{"compound": "palladous bromide", "space_group": "P42/mnm", "method": "PBEsol+DMFT", "largest lasting moment of a d shell in the paramagnet [μB]": 0.140, "largest instantaneous moment of a d shell [μB]": 0.965}
{"compound": "(010)-oriented Ba2CN2Br2 surface", "space_group": "C2/m", "system": "9.2 Å film", "method": "r²SCAN+SOC", "ionization potential [eV]": 4.8}
{"compound": "Al2InPd8", "space_group": "P-1", "method": "PBEsol", "density of states within about 0.4 eV of the Fermi level [states/eV per atom]": 0.417}
{"compound": "AgFeZr4", "system": "film with its surfaces parallel to the (110) planes, about 9 Å thick, with Ta for the outermost Zr", "method": "PBEsol", "mean distance to the nearest neighbour [Å]": 2.577, "height between the outermost atoms [Å]": 7.671, "distance from a replaced site to the nearest atom of the rest of the film [Å]": 2.276}
{"compound": "lutetium disilicate", "space_group": "C2/m", "system": "Se at the O position (Se_O) (site 3 of 3), 1 in 28", "method": "HSE06", "lattice constant a [Å]": 6.802, "lattice constant b [Å]": 9.083, "lattice constant c [Å]": 4.732, "mean distance from the doped site to its nearest neighbour [Å]": 2.181, "change in volume per atom [%]": 2.751}
{"compound": "Ba2SiGeTe6", "space_group": "P1", "method": "r²SCAN", "calculated band gap [eV]": 1.1}
{"compound": "(010)-oriented Sr6GeN2 surface", "space_group": "C2/m", "system": "7.9 Å film", "method": "r²SCAN", "mean distance to the nearest neighbour [Å]": 2.579, "distance between the film's outermost nuclei [Å]": 6.220, "shortest distance between two atoms [Å]": 2.397}
{"compound": "HfZr4BN4", "space_group": "Cm", "method": "r²SCAN", "density of states within about 0.4 eV of the Fermi level [states/eV per atom]": 0.261, "energy of mixing from Hf5BN4 and Zr5BN4 in the I4/m structure [meV/atom]": 0.564}
{"compound": "(10-10)-oriented Cu2ScMg surface", "space_group": "P63/mmc", "system": "11.4 Å film", "method": "HSE06", "remark": "doubtful: it includes the strain energy of another functional's geometry", "surface energy [J/m²]": 1.6}
{"compound": "(001)-oriented Ni4ZrP2 surface", "space_group": "P42/mnm", "system": "5.3 Å film", "method": "PBEsol+DMFT", "largest lasting moment of a d shell in the paramagnet [μB]": 0.105, "largest instantaneous moment of a d shell [μB]": 1.005, "mass enhancement of the quasiparticles": 1.397}
{"compound": "Co2WTi3", "space_group": "P4/mmm", "system": "neutral Ti vacancy (V_Ti) (14-fold site), 24-atom cell", "method": "PBEsol", "density of states within about 0.4 eV of the Fermi level [states/eV per atom]": 0.995}
{"compound": "(010)-oriented AuKCl2 surface", "space_group": "C2/m", "system": "14.8 Å film", "method": "HISS", "calculated band gap [eV]": 5.5}
{"compound": "HfAg2Fr2Se4", "space_group": "C2", "system": "Au at the Ag position (Au_Ag) (site 1 of 2), 1 in 8", "method": "DD-RSH-CAM", "calculated widest gap near the Fermi level [eV]": 3.113, "calculated gap between filled and empty levels [eV]": 3.113}
{"compound": "Hf3S4Te2", "space_group": "P3m1", "system": "Nb at the Hf position (Nb_Hf) (site 2 of 3), 1 in 12", "method": "LDA", "density of states within about 0.4 eV of the Fermi level [states/eV per atom]": 0.312}
{"compound": "MgZn3Te4", "space_group": "P3m1", "system": "(11-20) surface, 10.8 Å film", "method": "PBEsol", "calculated smallest direct gap [eV]": 2.010, "experiment": "bulk MgZn3Te4 (alloy, F-43m): band gap = 2.4 eV (UV-vis-NIR transmittance)"}
{"compound": "SnAu4Sr", "space_group": "F-43m", "system": "Ba at the Sr position (Ba_Sr), 1 in 4", "method": "r²SCAN", "substitution energy [eV]": 0.2}